Simulation summary

SevenNet-l3i5 (machine-learned potential) gives Sr2H2ClBr (space group P4mm) (+4.5% [110]/[001] shear strain) (remark: without LO-TO splitting) a top zone-centre optical mode of 1065 cm^-1.

PET-OMat-S (machine-learned potential) gives Th2BiN2 (space group I4/mmm) (at a pressure of 1 GPa) (remark: without LO-TO splitting) a top zone-centre optical mode of 543 cm^-1.

DFT-PBE gives SrMgF4 (space group P4/mmm) (remark: without LO-TO splitting) a top zone-centre optical mode of 412 cm^-1.

DFT (LDA) gives marcasite FeS2 (space group Pnnm) (uniaxial [001] strain of +1.6%, laterally clamped) (remark: without LO-TO splitting) a top zone-centre optical mode of 486 cm^-1. Experimentally, unstrained FeS2 (Pnnm) has a highest zone-centre phonon of 455 cm⁻¹ (Raman scattering).

PET-MAD-S 1.6 (machine-learned potential) predicts that hexagonal close-packed Li (+2% uniaxial deformation along [11-20]) (remark: without LO-TO splitting) has a top zone-centre optical mode of 301 cm^-1.

DFT (r2SCAN) gives galena (PbS) (+2.4% uniaxial deformation along [001]) (remark: without LO-TO splitting) a top zone-centre optical mode of 65 cm^-1. As measured, unstrained PbS (Fm-3m) has a highest zone-centre phonon of 65 cm⁻¹ (at 300 K).

DFT (r2SCAN) gives InBAs2 (space group P-4m2) (remark: without LO-TO splitting) a top zone-centre optical mode of 582 cm^-1.

MACE-MPA-0 (machine-learned potential) predicts that HfTa3C2As2 (space group P3m1) (remark: without LO-TO splitting) has a top zone-centre optical mode of 419 cm^-1.

DFT-PBE gives W3AlC2 (space group P63/mmc) (remark: without LO-TO splitting) a top zone-centre optical mode of 640 cm^-1.

SevenNet-l3i5 (machine-learned potential) predicts that hcp Au (under biaxial strain of -0.5% in the (11-20) plane) (remark: without LO-TO splitting) has a top zone-centre optical mode of 110 cm^-1.

PET-OMat-S (machine-learned potential) predicts that WMn (space group Pm-3m) (remark: not the ground state; without LO-TO splitting) has a top zone-centre optical mode of 143 cm^-1.

PET-MAD-S 1.6+D3(BJ) (machine-learned potential) gives WMoO4 (space group P-6m2) (remark: without LO-TO splitting) a top zone-centre optical mode of 783 cm^-1.

MACE-MPA-0 (machine-learned potential) gives Na2CdSe2O6 (space group R-3m) (remark: without LO-TO splitting) a top zone-centre optical mode of 782 cm^-1.

MACE-MPA-0 (machine-learned potential) predicts that V2O5 (space group Cmmm) (at the lattice parameters of Ta2O5) (remark: without LO-TO splitting) has a top zone-centre optical mode of 449 cm^-1. Experimentally, unstrained V2O5 (layered V2O5 (PDF 41-1426), Pmmn) has a highest zone-centre phonon of 996 cm⁻¹ (powder, operando Raman spectroscopy).

DFT (r2SCAN) predicts that Pb2SeTe (space group P4/mmm) (remark: without LO-TO splitting) has a top zone-centre optical mode of 78 cm^-1.

PET-OMat-S (machine-learned potential) gives PtAsCu6 (space group Fm-3m) (remark: without LO-TO splitting) a top zone-centre optical mode of 228 cm^-1.

PET-OMAD-S (machine-learned potential) predicts that Al8PAs7 (space group Pm) (remark: without LO-TO splitting) has a top zone-centre optical mode of 414 cm^-1.

MACE-MPA-0 (machine-learned potential) gives LaLuAl2O6 (space group P-3m1) (remark: without LO-TO splitting) a top zone-centre optical mode of 831 cm^-1.

CHGNet 0.3.0 (machine-learned potential) predicts that NbTa2O6 (space group P-3m1) (+1.2% biaxial strain in the (0001) plane) (remark: without LO-TO splitting) has a top zone-centre optical mode of 513 cm^-1.

PET-OMat-S (machine-learned potential) predicts that Fe9Ga2Si (space group I4/mmm) (remark: without LO-TO splitting) has a top zone-centre optical mode of 339 cm^-1.

DFT-PBEsol gives Cs2Ag2TiSe4 (space group P42/mcm) (remark: without LO-TO splitting) a top zone-centre optical mode of 332 cm^-1.

DFT-PBE predicts that HfTiZr2O8 (space group Immm) (at the lattice parameters of HfTiGe2O8) (remark: without LO-TO splitting) has a top zone-centre optical mode of 922 cm^-1.

DFT-PBEsol predicts that LaZn (space group Pm-3m) (remark: without LO-TO splitting) has a top zone-centre optical mode of 123 cm^-1.

DFT-PBEsol gives Ge3Si (space group P-6m2) (+1% uniaxial deformation along [0001]) (remark: without LO-TO splitting) a top zone-centre optical mode of 446 cm^-1.